DFT results

## orthorhombic ordered Mo0.75W0.25Si2 (Immm)
SevenNet-l3i5 (machine-learned potential) results
remark: without LO-TO splitting
highest Γ-point phonon frequency: 474 cm-1

## rhombohedral ordered CdI1.5Cl0.5 (R-3m), two-dimensional crystal, 2 layers
MS2 results
valence band maximum below the vacuum level: 6.5 eV

## ZnI2O6 (P3)
SevenNet-l3i5+D3(BJ) (machine-learned potential) results
cell volume per atom: 14 Å^3/atom

## trigonal ordered Sc0.25In0.25Al0.5N (P3m1), neutral N vacancy (next to 3 Al and 1 Sc), 32-atom cell, from the pure elements
DFT-PBE results
E_f: 4.3 eV

## tetragonal ordered K2.5Na0.5AuO (I4/mmm)
DFT-PBE results
G_VRH: 13.93 GPa
E_VRH: 34.66 GPa
maximum zone-centre phonon frequency ω_max of the modelled cell: 334.4 cm-1

## rhombohedral Ti2CN (R-3m), neutral C vacancy, 28-atom cell
DFT-PBE results
density of states within about 0.4 eV of the Fermi energy: 0.319 states/eV per atom

## PtSn4 (Ccce), (110) surface, 8.5 Å film
DFT-PBE results
mean nearest-neighbour distance: 2.729 Å
film thickness (nucleus to nucleus): 7.495 Å
shortest interatomic distance: 2.700 Å

## orthorhombic Ti2AuYO6 (Pmn2_1)
DFT-PBEsol results
ΔHf: -2.7 eV per atom

## trigonal AlTi3N4 (P3m1), (11-20) surface plane, 4.8 Å film
DFT-r2SCAN results
workfunction: 3.2 eV

## monoclinic ordered Hf0.5Zr0.5O2 (P2_1/c), (010) surface plane, 7.3 Å film
DFT-PBEsol results
mean nearest-neighbour distance: 2.003 Å
film thickness (nucleus to nucleus): 6.782 Å
shortest interatomic distance: 1.976 Å

## monoclinic NiFe4 (C2/m)
PET-OMat-S (machine-learned potential) results
ΔHf: 0.0 eV per atom

## tungsten phosphide, slab model of the (100) surface, about 11 Å thick, with Sb for the outermost P
DFT-PBE results
density of states within about 0.2 eV of the Fermi energy: 0.419 states/eV per atom

## awaruite (Ni3Fe), (111) surface plane, 6.0 Å film
DFT-r2SCAN results
maximum local spin moment: 3.207 μ_B

## cubic PdCs2F6 (Fm-3m)
PET-OMat-S (machine-learned potential) results
cell volume per atom: 22 Å^3/atom
expt.: volume 20.25 Å³/atom (diffraction)

## orthorhombic ordered Mg0.25Cd0.75O (Amm2)
DFT-PBEsol results
ΔHf: -1.4 eV per atom

## cuprostibite (dicopper antimonide), (100) surface plane, 8.1 Å film
revPBE results
workfunction: 4.6 eV